Benchmark for NaErO2 (R-3m)

Lattice constant c: calculated: GGA-PBEsol 16.43 Å | expt.: 16.595 Å (diffraction); 16.573 Å (α-NaFeO2 type)
Volume: calculated: OFR2 13.29 Å³/atom; r²SCAN 13.36 Å³/atom; PET-OMat-S (machine-learned potential) 13.83 Å³/atom; GGA-PBEsol 13.45 Å³/atom | expt.: 13.72 Å³/atom (diffraction)
Lattice constant a: calculated: GGA-PBEsol 3.363 Å | expt.: 3.377 Å (α-NaFeO2 type); 3.384 Å (diffraction)